First-principles data

Rb3NaPb4 [Cmcm] / r2SCAN+rVV10 / volume per atom 40.4 Å^3/atom
CuAu-type InGaP2 / r2SCAN+rVV10 / volume per atom 22.7 Å^3/atom
ScMn6Sn6 [P6/mmm, no. 191] / r2SCAN / volume per atom 18.7 Å^3/atom
NaCuIn4 [Cmcm, no. 63] / r2SCAN / volume per atom 23.0 Å^3/atom
gadolinium manganite (GdMnO3) [Pnma, no. 62] / r2SCAN+U / volume per atom 11.7 Å^3/atom [experiment: volume = 11.59 Å³/atom (diffraction)]
Ni2AlO4 [Fd-3m, no. 227] / r2SCAN / volume per atom 9.5 Å^3/atom
Ca2Ta2O7 [Fd-3m] / HSE06 / volume per atom 12.9 Å^3/atom [experiment: volume = 12.67 Å³/atom (diffraction)]
Cu2MgP2S6 [R3, no. 146] / r2SCAN / volume per atom 20.2 Å^3/atom